{"formula": "RuCoSi2", "sg": "#4", "xc": "MACE-MPA-0 (machine-learned potential)", "bulk modulus [GPa]": 218}
{"formula": "K2PdAs2", "sg": "Cmcm", "xc": "PET-OMat-S (machine-learned potential)", "bulk modulus [GPa]": 18}
{"formula": "Zr2SnPtS8", "sg": "#12", "xc": "PET-MAD-S 1.6 (machine-learned potential)", "bulk modulus [GPa]": 44}
{"formula": "Sc2Al3GaN6", "sg": "Cm", "xc": "PET-OMAD-S (machine-learned potential)", "bulk modulus [GPa]": 219}
{"formula": "LaYO2I2", "sg": "#74", "xc": "PBE+D3(BJ)", "bulk modulus [GPa]": 34}
{"formula": "ZnCd3S4", "sg": "#215", "xc": "PET-OMAD-S+D3(BJ) (machine-learned potential)", "bulk modulus [GPa]": 69}
{"formula": "Hf2Pt5NiSi8", "sg": "#6", "xc": "SevenNet-l3i5 (machine-learned potential)", "bulk modulus [GPa]": 159}
{"formula": "In3Ga3PAs5", "sg": "P3m1", "xc": "PBE", "bulk modulus [GPa]": 55}
{"formula": "AgInSn", "sg": "#156", "xc": "PET-OMAD-S (machine-learned potential)", "bulk modulus [GPa]": 59}
{"formula": "HfTaC2", "sg": "#115", "xc": "PET-MAD-S 1.6 (machine-learned potential)", "bulk modulus [GPa]": 188}
{"formula": "Cs5Ca2As3", "sg": "#139", "xc": "PBE", "bulk modulus [GPa]": 17}
{"formula": "AlGa2As3", "sg": "#8", "xc": "SevenNet-0+D3(BJ) (machine-learned potential)", "bulk modulus [GPa]": 67}
{"formula": "Ga6AsN5", "sg": "#157", "xc": "PET-MAD-S 1.6 (machine-learned potential)", "bulk modulus [GPa]": 158}
{"formula": "Ti3NbN4", "sg": "#166", "xc": "PET-OMat-S (machine-learned potential)", "bulk modulus [GPa]": 274}
{"formula": "Al4MgZnO8", "sg": "#216", "xc": "PBE", "bulk modulus [GPa]": 186}
{"formula": "Mg2Zr3O8", "sg": "#186", "xc": "MACE-MPA-0 (machine-learned potential)", "bulk modulus [GPa]": 126}
{"formula": "Sr4Se3S", "sg": "#221", "xc": "PBEsol", "bulk modulus [GPa]": 47}
{"formula": "CrPtTe4", "sg": "#164", "xc": "PET-OMat-S (machine-learned potential)", "bulk modulus [GPa]": 40}
{"formula": "La2Pt3AuSi4", "sg": "#38", "xc": "PET-OMat-S (machine-learned potential)", "bulk modulus [GPa]": 120}
{"formula": "CaZnCu4", "sg": "#187", "xc": "MACE-MPA-0 (machine-learned potential)", "bulk modulus [GPa]": 78}
{"formula": "Al3GaN4", "sg": "#215", "xc": "PET-OMat-S (machine-learned potential)", "bulk modulus [GPa]": 186}
{"formula": "TaNbC2", "sg": "#12", "xc": "PET-OMat-S (machine-learned potential)", "bulk modulus [GPa]": 297}
{"formula": "CuAu-ordered Ga2SbAs", "sg": "#115", "xc": "PET-OMat-S (machine-learned potential)", "bulk modulus [GPa]": 51}
{"formula": "Be4Zn6SeS3Te6", "sg": "#6", "xc": "PET-MAD-S 1.6 (machine-learned potential)", "bulk modulus [GPa]": 57}
{"formula": "In2Al2P3As", "sg": "#25", "xc": "PBE", "bulk modulus [GPa]": 67}
{"formula": "Zn2SeTe", "sg": "Pmn21", "xc": "MACE-MPA-0 (machine-learned potential)", "bulk modulus [GPa]": 49}
{"formula": "In2SeS", "sg": "#160", "xc": "PET-OMAD-S+D3(BJ) (machine-learned potential)", "bulk modulus [GPa]": 36}
{"formula": "calcite-type ScBO3", "xc": "MACE-MPA-0 (machine-learned potential)", "bulk modulus [GPa]": 150, "measured": "bulk modulus 166 GPa (synchrotron powder XRD in a diamond anvil cell at room temperature)"}
{"formula": "HgZnSeTe", "sg": "#156", "xc": "PET-OMAD-S (machine-learned potential)", "bulk modulus [GPa]": 47}
{"formula": "L10 PdPt", "xc": "EAM (force field)", "bulk modulus [GPa]": 269}
{"formula": "NiZnAs2Te2", "sg": "#31", "xc": "PET-OMat-S (machine-learned potential)", "remark": "doubtful: it relaxed to a cell whose proportions differ from the given one's by over 8%", "bulk modulus [GPa]": 48}
{"formula": "Pt2NiCu9", "sg": "#123", "xc": "SevenNet-0 (machine-learned potential)", "bulk modulus [GPa]": 162}